First-principles data

1. B2 NbRu (Pm-3m): DFT (PBEsol) volume 15.5 Å³ per atom [observed: volume 16.14 Å³/atom (diffraction)]
2. Pb1 Te4 Zn3 (R3m): r2SCAN meta-GGA volume 32.4 Å³ per atom
3. AuAl8 (I4/mmm), +0.75% biaxial strain in the (100) plane: r2SCAN meta-GGA density of states within about 0.2 eV of the Fermi level 0.309 states/eV per atom, energy relative to the unstrained cell 1.050 meV/atom, mean in-plane stress, positive in tension 1.400 GPa
4. Al3 As1 S2 Se1 (Cm): optB88-vdW lowest optical phonon at the zone centre (negative if imaginary) -264.5 cm⁻¹